Calculated properties

At the r2SCAN+rVV10 level, zinc aluminum telluride (I-4, No. 82) shows a cell volume per atom of 30.4 A^3/atom. At the HSEsol level, RhScO3 (Ibca, No. 73) shows a calculated minimum vertical gap between the valence and conduction bands of 2.28 eV, a calculated Eg^SOC of 2.29 eV, a theoretical density of 5.92 g/cc and a formation energy with respect to competing phases of 84 meV/atom. At the HSE06 level, titania-II shows a calculated VBM–CBM gap of 4.24 eV. Experimentally, TiO2 (Pbcn) has a band gap of 3.18 eV (powder, nanostructure, valence-loss EELS and UV-VIS diffuse reflectance). According to r²SCAN, a neutral O monovacancy (VO) in monoclinic strontium monoaluminate has a ΔM_tot per vacancy of 0.00 μB. At the r2SCAN+rVV10 level, Sn3Pb7Au3Pt7Sc3Th7 (R3m, No. 160) shows an enthalpy of formation of -0.92 eV/atom. According to r2SCAN+rVV10, InHf2AsTe2 (P-3m1) has a bulk modulus K of 53 GPa. According to HSE06, IrPtNi2O8 (Cmm2, No. 35) has a calculated VBM–CBM gap of 0.00 eV. According to r2SCAN+rVV10, Bi2SrO4 (I4/mmm, No. 139) has a shear modulus G of 27 GPa and a Young's modulus of elasticity of 70 GPa. At the RPBE level, the diiron phosphide(11-21) surface (P-62m, No. 189) shows a RPBE molecular adsorption energy of N2 of -0.51 eV. According to HSE06, SnPbTe3 (Pnma, No. 62) has a calculated VBM–CBM gap of 0.00 eV. According to r2SCAN+rVV10, TcSi7Se8S7F (P1) has a maximum atomic magnetic moment μ_max of 2.52 μB and a saturation magnetisation μ_0M_s of 0.08 T. According to r²SCAN, Sn2GeO6 (P321, No. 150) has an enthalpy of formation of -1.84 eV/atom. According to HSE06, Fe2O3 (Ia-3) has a calculated VBM–CBM gap of 3.08 eV. In experiments on it, the band gap is 1.9 eV (β). According to HSE06, BaWS4 (I41/a) has a calculated minimum vertical gap between the valence and conduction bands of 2.34 eV and a calculated Eg^SOC of 2.27 eV. According to HSE06, strontium sulphate (P212121, No. 19) has a calculated VBM–CBM gap of 7.39 eV. At the r2SCAN+rVV10 level, the SnSrTe2(10-14) surface (R-3m, No. 166) shows an ionization potential (IP) of 4.33 eV. At the r2SCAN+U level, RhFe2BO6 (Pna21, No. 33) shows an enthalpy of formation of -1.75 eV/atom. According to r²SCAN, SiS2 (P42/nmc) has a cell volume per atom of 27.9 A^3/atom. In the lab, SiS2 (I-42d) shows a volume of 21.34 Å³/atom (diffraction). At the r²SCAN level, Hf2ScSrN4 (Imma, No. 74) shows an enthalpy of formation of -1.74 eV/atom. According to r²SCAN, Zn4CuBa4Cs2Si29 (I-4, No. 82) has a cell volume per atom of 21.4 A^3/atom. According to r2SCANh, Al3BC (P63/mmc, No. 194) has an enthalpy of formation of -0.20 eV/atom. At the r²SCAN level, Zr5BaP6 (P-3m1, No. 164) shows a cell volume per atom of 20.6 A^3/atom. At the r²SCAN level, NbHfB2 (Cmcm, No. 63) shows a cell volume per atom of 12.5 A^3/atom. According to r²SCAN, Mo3Co2AsN (Fd-3m) has a net magnetization of 0.35 μB per atom.